- ordered Ta₁.₅Nb₀.₅O₃ [P1̄], -2.4% axial strain in the [100] direction: GGA-PBEsol harmonic average of the effective mass of holes over crystal directions 2.741 m_e, energy difference ΔE with respect to the unstrained lattice 6.501 meV atom⁻¹, axial stress under uniaxial loading (tensile positive) -6.254 GPa
- CaNiF6 [R-3]: LDA average electron effective mass 4.11 m_e
- C₂H₆Se₆ [P2₁/c], uniaxial [010] strain of -1.5%, laterally clamped: HSE06+D3 calculated VBM–CBM gap 1.33 eV
- ZrHf₂GeO₈ [Cm]: r²SCAN formation energy per atom -3.29 eV atom⁻¹
- C₆H₁₂N₂O₄ [P1̄], pressure: 2 GPa: HSE06+BSE exciton binding energy (lowest direct state) 2.535 eV
- MnReB₈ [P2/m]: SCAN net magnetization 0.08 μ_B/atom
- Pd₄CdAg₂ [Immm]: HSE DOS near E_F (about ±0.2 eV) 0.243 states/eV per atom
- Cs₂CaZn₂S₄ [C2/m]: r²SCAN+SOC (remark: doubtful) harmonic average of the effective mass of holes over crystal directions 0.882 m_e
- TaRh₂ [C2/m]: OFR2 (remark: doubtful: it includes the strain energy of another functional's geometry) ΔE relative to Pnma 11.84 meV atom⁻¹
- Ba₃MnO₄ [R3̄c]: TASK net magnetization 0.63 μ_B/atom
- Al2PAs [R3m], -1.6% biaxial strain in the (10-10) plane: G0W0+BSE index of refraction at 589 nm (excitons included) 3.163
- Co₇In [Fm3̄m]: GGA-PBEsol spin polarization around the Fermi energy -74.91 %, G_VRH 75.53 GPa, Young's modulus E in the Hill approximation 200.4 GPa, stiffness matrix element C11 247.4 GPa, stiffness matrix element C12 165.8 GPa, stiffness matrix element C44 114.0 GPa
- MoMn₃Se₄ [P4̄3m], at the lattice parameters of MoMn₃Te₄: r²SCAN (remark: doubtful) net magnetization 1.38 μ_B/atom
- InSb [C2/m]: PBEsol+D3 average volume per atom 25.3 Å^3/atom; vs experiment: InSb (F-43m): volume = 33.98 Å³/atom (diffraction)
- HoBi₂O₄Cl [P4/mmm]: SCAN+rVV10 maximum site-projected spin moment 3.948 Bohr magnetons
- BaVF6 [R-3]: GGA-PBEsol maximum site-projected spin moment 0.954 Bohr magnetons
- Mg₃Ni₂PdGa₃ [P6̄], -1% axial strain in the [112̄0] direction: optPBE-vdW (remark: doubtful: it relaxed to a cell whose proportions differ from the given one's by over 8%) average volume per atom 15.8 Å^3/atom
- Cd₄ZnSeTe₄ [I4̄m2]: HSE calculated VBM–CBM gap 1.59 eV
- IrSF [P3m1]: rev-vdW-DF2 lowest zone-center optical phonon frequency (negative if imaginary) 223.3 cm-1
- Sc4RuCo2Zn [R-3m]: GGA-PBEsol (remark: without LO-TO splitting) top zone-centre optical mode 271 cm-1
- ferrocene (C₁₀H₁₀Fe) [P2₁/c], pressure: 3 GPa: mBEEF average electron effective mass 3.29 m_e
- Ga4Al3SbAs6 [R3m], +1.5% shear strain between [11-20] and [0001]: HSE calculated smallest direct gap 0.750 eV, energy difference ΔE with respect to the unstrained lattice 0.651 meV atom⁻¹, shear component of the stress tensor 0.587 GPa
- TaWCr₂C₄ [C2/m]: GGA-PBEsol DOS near E_F (about ±0.2 eV) 0.519 states/eV per atom, spin polarization around the Fermi energy 21.53 %, G_VRH 172.9 GPa, Young's modulus E in the Hill approximation 437.3 GPa, maximum site-projected spin moment 1.399 Bohr magnetons, isotropic Poisson ratio (VRH) 0.265
- Sc₂SiO [R3̄m]: SCAN+rVV10 DOS near E_F (about ±0.2 eV) 0.461 states/eV per atom, Fermi velocity averaged over the Fermi surface 4.512 10⁵ m/s